| formula | symmetry | case | measured | functional | remark | result |
|---|---|---|---|---|---|---|
| BaAgGe | P-6m2 | - | - | DFT (r2SCAN) | - | electronic mean free path at T = 300 K 3.647 nm |
| MnSc2O | R3m | - | - | DFT (PBEsol) | - | enthalpy of formation -1.36 eV/atom |
| trigonal MgCd3S3Se | P3m1 | at a pressure of 3 GPa | - | HSE03 | without LO-TO splitting | top zone-centre optical mode 337 cm-1 |
| rhombohedral Zr2Co3Al | R-3m | - | - | hybrid DFT (HSE06) | - | average volume per atom 14.1 Å³ per atom |
| tetragonal RhPt2Zn | P4/mmm | - | - | DFT (r2SCAN) | - | electronic DOS in a window of about ±0.2 eV centered on the Fermi energy 0.732 states/eV per atom; mean Fermi speed 4.613 10⁵ m/s; isotropically averaged Drude plasma energy 6.483 eV; ωp (basal plane) 6.665 eV; c-axis Drude plasma frequency 6.103 eV; directionally averaged resistivity–mean free path product 7.430 10⁻¹⁶ Ω m² |
| Nb4W | P-1 | - | - | PET-OMat-S (machine-learned potential) | - | average volume per atom 17.8 Å³ per atom |
| tetragonal magnesium indium selenide | I422 | - | - | HSE12s | - | computed min. direct gap 0.742 eV |
| tetragonal Cu2NiCo | P4/mmm | - | - | DFT (LDA) | - | net spin moment 0.52 μB per atom |
| SrTiO3 | R-3 | +3% biaxial strain in the (10-10) plane, other dimensions held | unstrained SrTiO3 (cubic perovskite, Pm-3m): highest zone-centre phonon = 546.1 cm⁻¹ (single crystal, 300 K, FTIR reflectivity) | DFT (PBEsol) | without LO-TO splitting | top zone-centre optical mode 658 cm-1 |
| tetragonal ZrTiAg | P4/nmm | - | - | hybrid DFT (HSE06) | - | lowest Γ-point phonon frequency excluding acoustic modes (imaginary reported as negative) 79.67 cm-1 |
| RuNO2F6 | Cmmm | at 6 GPa | - | PBEsol+DMFT | - | maximum long-time d-shell magnetic moment in the paramagnetic phase 2.591 μB; max. instantaneous d moment 2.824 μB |
| rhombohedral MnRu4Ga3 | R-3m | - | - | r2SCAN+rVV10 | not the ground state | net spin moment 0.28 μB per atom |
| Hg2Cd3S4Se | R3m | - | - | hybrid DFT (HSE06) | - | computed Eg 0.76 eV |
| Mn4Pt3Ni | P4/mmm | on the lattice of Mn4Co3Ni | - | hybrid DFT (HSE06) | - | computed Eg 0.00 eV |
| hexagonal Al3Y2GaN6 | P-6m2 | - | - | hybrid DFT (HSE06) | - | computed min. direct gap 2.568 eV; hole effective mass mh* harmonically averaged over directions 1.355 m_0 |
| tetragonal Cs2ZnGeTe4 | I-42m | - | - | DFT (PBEsol) | - | Debye temperature ΘD from the average sound velocity 128.1 K |